Within r²SCAN+rVV10, Mg10MnBi6Te2 (Pm) is found to have a maximum local moment m_max of 4.34 μ_B, a magnetization of 0.00 T and an energy gain of the FM state over the most stable alternative spin configuration of -123 meV per magnetic atom. NaFe4Sb12 (R3) was studied in r2SCAN, where its maximum local moment m_max equals 2.78 μ_B, its magnetization equals 0.00 T, its spin polarization ratio at the Fermi energy (absolute value) equals 0.00 % and its energy gain of the FM state over the most stable alternative spin configuration equals -31 meV per magnetic atom. In the lab, NaFe4Sb12 (Im-3) shows an ordered moment of 0.25 μB (for Fe).